Simulation summary

Experiment gives Ca2Sb2O7 (Imma) a band gap of 4.02 eV.
Q: What does HSE06 hybrid DFT give for Ca2Sb2O7 (Fd-3m)?
A: The computed maximum gap around the Fermi energy is 1.441 eV and the computed electronic gap between occupied and empty levels is 1.441 eV.

Task: estimate the HSE06 hybrid DFT result for orthorhombic LuTaN2O (Pmc21).
Answer: computed maximum gap around the Fermi energy 2.586 eV and computed electronic gap between occupied and empty levels 2.586 eV

Q: What does B1WC give for neutral interstitial P in rhombohedral ordered InP0.125As0.375Sb0.5 (R3m) (48-atom simulation cell) (remark: doubtful: the k-mesh, or the interpolation on it, may be too coarse)?
A: The computed maximum gap around the Fermi energy is 0.360 eV and the computed electronic gap between occupied and empty levels is 0.360 eV.

Q: What does v2-sregTM give for In substituting for Al (site 2 of 2) in Ga2AlAs3 (R3) (1 in 4)?
A: The computed maximum gap around the Fermi energy is 0.897 eV and the computed electronic gap between occupied and empty levels is 0.897 eV.

Task: estimate the DFT-LDA result for monoclinic BaSbGaS4 (P21/m).
Answer: computed maximum gap around the Fermi energy 1.862 eV and computed electronic gap between occupied and empty levels 1.862 eV

Q: What does HSE06 hybrid DFT give for monoclinic ordered Sn0.5Ge0.25Si0.25O2 (C2)?
A: The computed maximum gap around the Fermi energy is 4.419 eV and the computed electronic gap between occupied and empty levels is 4.419 eV.

Task: estimate the r²SCAN+D3(BJ)-ATM result for an I-for-S substitution in tetragonal ordered MgS0.5Se0.5 (I-42d) (10% I-doped).
Answer: computed maximum gap around the Fermi energy 3.611 eV and computed electronic gap between occupied and empty levels 0.000 eV

Task: estimate the r²SCAN0 result for a neutral Te-on-Cd antisite (next to 4 Se) in CdHgSeTe (P3m1) (32-atom cell).
Answer: computed maximum gap around the Fermi energy 0.876 eV, computed electronic gap between occupied and empty levels 0.876 eV, net spin magnetisation per cell 0.000 μ_B and largest atomic spin magnetic moment 0.000 μ_B

Experiment gives SrY2O4 (Pnma) a band gap of 6.1 eV (vacuum-ultraviolet reflectance).
Q: What does HSE06 hybrid DFT give for cubic strontium yttrate (SrY2O4) (Fd-3m)?
A: The computed maximum gap around the Fermi energy is 5.303 eV and the computed electronic gap between occupied and empty levels is 5.303 eV.

Task: estimate the HSE06 hybrid DFT result for neutral O in an interstitial position in monoclinic ordered Sn0.5Ge0.5Se (P21/c) (32-atom simulation cell).
Answer: computed maximum gap around the Fermi energy 1.306 eV and computed electronic gap between occupied and empty levels 1.306 eV

In the lab, Zn3Ta2O8 (C2/c) shows a band gap of 4.5 eV (powder, UV-Vis diffuse reflectance).
Task: estimate the WC result for monoclinic Zn3Ta2O8 (C2/c).
Answer: computed maximum gap around the Fermi energy 3.704 eV and computed electronic gap between occupied and empty levels 3.704 eV

Experiment gives undoped ZnSnO3 (R-3) a band gap of 3.7 eV (powder, optical absorption).
Task: estimate the TASK result for V substituting for Zn in ilmenite-type ZnSnO3 (R-3) (25% V).
Answer: computed maximum gap around the Fermi energy 3.243 eV and computed electronic gap between occupied and empty levels 0.000 eV